## rutile GeO2 (P4_2/mnm), +1.5% (100) biaxial strain
PBEsol results
c-axis length: 2.929 angstrom
crystal density: 6.056 g/cm^3
average distance from each atom to its closest neighbor: 1.901 angstrom
minimum first-shell distance around O: 1.901 angstrom
distance from oxygen to the furthest atom in its first coordination sphere: 1.919 angstrom
strain perpendicular to the (100) plane: -1.665 %
measured: unstrained GeO2 (P42/mnm): a = 4.395, c = 2.86 Å (X-ray diffraction); unstrained GeO2 (rutile, P42/mnm): density = 6.286 g/cm³ (293 K, X-ray)

## AlB2-type ZrB2 (P6/mmm), -0.8% strain applied along the [11-20] axis
PBEsol results
c-axis length: 3.516 angstrom
crystal density: 6.234 g/cm^3
average distance from each atom to its closest neighbor: 2.048 angstrom
minimum first-shell distance around B: 1.810 angstrom
distance from boron to the furthest atom in its first coordination sphere: 1.822 angstrom
average lateral strain: 0.123 %
measured: unstrained ZrB2 (C32, P6/mmm): a = 3.169, c = 3.532 Å; unstrained ZrB2 (hexagonal, P6/mmm): density = 6.09 g/cm³ (from X-rays)

## GeSiC2 (R3m), -1.2% biaxial strain in the (11-20) plane
PBEsol results
c-axis length: 15.96 angstrom
crystal density: 4.579 g/cm^3
average distance from each atom to its closest neighbor: 1.750 angstrom
minimum first-shell distance around C: 1.571 angstrom
distance from carbon to the furthest atom in its first coordination sphere: 1.571 angstrom
strain perpendicular to the (11-20) plane: 0.360 %

## rutile IrO2, -1.5% (100) biaxial strain
PBEsol results
c-axis length: 3.106 angstrom
crystal density: 11.91 g/cm^3
average distance from each atom to its closest neighbor: 1.951 angstrom
minimum first-shell distance around Ir: 1.951 angstrom
distance from iridium to the furthest atom in its first coordination sphere: 1.977 angstrom
strain perpendicular to the (100) plane: 2.232 %
measured: unstrained IrO2 (P42/mnm): density = 11.7 g/cm³; unstrained IrO2 (rutile, P42/mnm): a = 4.499, c = 3.146 Å

## GaAl2N3 (gallium aluminum nitride) (I4/mmm), -1.5% (100) biaxial strain
PBEsol results
c-axis length: 12.16 angstrom
crystal density: 5.409 g/cm^3
average distance from each atom to its closest neighbor: 2.005 angstrom
minimum first-shell distance around Ga: 2.045 angstrom
distance from gallium to the furthest atom in its first coordination sphere: 2.059 angstrom
strain perpendicular to the (100) plane: 0.555 %

## Al2NP (R3m), -0.8% (0001) biaxial strain
PBE+D3(BJ) results
c-axis length: 17.43 angstrom
crystal density: 2.797 g/cm^3
average distance from each atom to its closest neighbor: 2.020 angstrom
minimum first-shell distance around P: 2.239 angstrom
distance from phosphorus to the furthest atom in its first coordination sphere: 2.332 angstrom
strain perpendicular to the (0001) plane: 0.369 %

## Be (P63/mmc), -0.75% biaxial strain in the (10-10) plane
PBEsol results
c-axis length: 3.537 angstrom
crystal density: 1.937 g/cm^3
average distance from each atom to its closest neighbor: 2.193 angstrom
minimum first-shell distance around Be: 2.193 angstrom
distance from beryllium to the furthest atom in its first coordination sphere: 2.251 angstrom
strain perpendicular to the (10-10) plane: 0.149 %
measured: unstrained Be (hcp, P63/mmc): a = 2.28, c = 3.58 Å (298 K); unstrained Be (α, P63/mmc): density = 1.85 g/cm³

## NaS4I (I41/amd)
r²SCAN results
remark: doubtful
c-axis length: 18.45 angstrom
average distance from the S site to its first coordination shell: 1.930 angstrom

## beta-NaN3, +1% strain applied along the [11-20] axis
PBEsol results
c-axis length: 15.24 angstrom
crystal density: 1.844 g/cm^3
average distance from each atom to its closest neighbor: 1.512 angstrom
measured: unstrained NaN3 (F5_1, trigonal, R-3m): density = 1.846 g/cm³; unstrained NaN3 (β, R-3m): a = 3.646, c = 15.223 Å (single crystal, X-ray diffraction)

## B2AsSb (P-4m2), +1% (100) biaxial strain
PBEsol results
c-axis length: 5.071 angstrom
crystal density: 5.681 g/cm^3
average distance from each atom to its closest neighbor: 2.150 angstrom
minimum first-shell distance around Sb: 2.235 angstrom
distance from antimony to the furthest atom in its first coordination sphere: 2.245 angstrom
strain perpendicular to the (100) plane: -0.307 %

## w-BN (P6_3mc), -2.4% (10-10) biaxial strain
PBEsol results
c-axis length: 4.104 angstrom
crystal density: 3.657 g/cm^3
average distance from each atom to its closest neighbor: 1.535 angstrom
minimum first-shell distance around B: 1.535 angstrom
distance from boron to the furthest atom in its first coordination sphere: 1.556 angstrom
strain perpendicular to the (10-10) plane: 0.531 %
measured: unstrained BN (wurtzite (B4), P63mc): a = 2.55, c = 4.215 Å (X-ray powder diffraction); unstrained BN (wurtzite, P63mc): density = 3.48 g/cm³ (300 K)

## 3R-CuInO2
PBEsol results
remark: doubtful
c-axis length: 17.31 angstrom
measured: a = 3.29, c = 17.39 Å (3-layer polytype, powder)

## hcp Re, -1.5% (10-10) biaxial strain
PBEsol results
c-axis length: 4.376 angstrom
crystal density: 21.62 g/cm^3
average distance from each atom to its closest neighbor: 2.702 angstrom
minimum first-shell distance around Re: 2.702 angstrom
distance from rhenium to the furthest atom in its first coordination sphere: 2.767 angstrom
strain perpendicular to the (10-10) plane: 1.279 %
measured: unstrained Re (P63/mmc): a = 2.76, c = 4.458 Å (powder X-ray diffraction); unstrained Re (hcp, P63/mmc): density = 21 g/cm³ (293 K)

## CdZnS2 (cadmium zinc sulfide) (P6_3mc)
PBEsol results
remark: doubtful
c-axis length: 13.04 angstrom

## γ-MoC (P-6m2), -0.75% strain applied along the [11-20] axis
PBEsol results
c-axis length: 2.809 angstrom
crystal density: 8.863 g/cm^3
average distance from each atom to its closest neighbor: 2.176 angstrom
minimum first-shell distance around C: 2.176 angstrom
distance from carbon to the furthest atom in its first coordination sphere: 2.182 angstrom
average lateral strain: 0.163 %
measured: unstrained MoC (simple hexagonal, P-6m2): a = 2.9, c = 2.81 Å; unstrained MoC (γ, hexagonal, P-6m2): density = 8.65 g/cm³

## Al2BP3 (I-4m2), +1% strain applied along the [100] axis
PBEsol results
c-axis length: 15.95 angstrom
crystal density: 2.517 g/cm^3
average distance from each atom to its closest neighbor: 2.204 angstrom
minimum first-shell distance around B: 2.087 angstrom
distance from boron to the furthest atom in its first coordination sphere: 2.102 angstrom
average lateral strain: -0.207 %